First-principles data

compound & symmetry & case & functional & result & lab value \\
\hline
wurtzite aluminum nitride & P6$_{3}$mc & under biaxial strain of +4.5% in the (0001) plane & GW (G₀W₀@PBE) & calculated direct gap E$_{g}$,dir 4.806 eV & unstrained AlN (wurtzite, P63mc): band gap = 6.2 eV (298 K) \\
InBN2 & P-4m2 & +1% biaxial strain in the (001) plane & AM05 & calculated direct gap E$_{g}$,dir 0.885 eV & - \\
zinc-blende GaN & F-43m & - & GW (G₀W₀@LDA) & calculated electronic band gap 3.07 eV & band gap = 3.3 eV (zincblende, low temperature) \\
L12 Pd$_{3}$Y & - & - & PET-OMAD-S (machine-learned potential) & polycrystalline longitudinal elastic wave velocity v$_{l}$ 4.579 km s⁻¹; shear sound speed (polycrystalline) 2.375 km s⁻¹; elastic-constant Debye temperature T$_{D}$ 309.8 K & Debye temperature = 312 K (polycrystal, calorimetric, low-temperature specific heat) \\
fluorite-type strontium chloride & Fm-3m & - & optB88-vdW & calculated direct gap E$_{g}$,dir 5.427 eV & band gap = 7.5 eV \\
perovskite KZnF3 & Pm-3m & - & DFT (LDA) & Poisson's ratio ν$_{H}$ in the Hill approximation 0.315; polycrystalline longitudinal elastic wave velocity v$_{l}$ 5.968 km s⁻¹; shear sound speed (polycrystalline) 3.105 km s⁻¹; elastic-constant Debye temperature T$_{D}$ 444.2 K & Poisson's ratio = 0.289 (cubic perovskite, 295 K, Hill average of measured single-crystal elastic constants, ultrasonic pulse), longitudinal speed of sound = 5.733 km/s (perovskite, 295 K, Hill average of measured single-crystal constants, ultrasonic pulse), transverse speed of sound = 3.121 km/s (perovskite, 295 K, Hill average of measured single-crystal constants, ultrasonic pulse), Debye temperature = 437.3 K (perovskite, 295 K, from elastic constants, Hill average of measured single-crystal constants, ultrasonic pulse) \\
2H-zinc sulphide & - & - & GW (G₀W₀@PBEsol) & calculated electronic band gap 3.41 eV & band gap = 3.91 eV (2H, 2 K, gap at Gamma) \\
Ta & Im-3m & at 1.5 GPa & MACE-MPA-0 (machine-learned potential) & cell volume per atom 18.1 Å³/atom & Ta (Im-3m) at ambient pressure: volume = 18.06 Å³/atom (diffraction) \\